Simulation summary

La4O4Se3 (Amm2) / DFT-HSE06 / calculated band gap 2.23 eV; vs experiment: band gap = 1.89 eV (diffuse reflectance)
Ti3ZnAl (I4mm) / DFT-r2SCAN / density 4.84 g/cm³ / energy above competing phases 23 meV/atom / cohesive energy 4.11 eV/atom / states at Fermi level 0.44 per eV per atom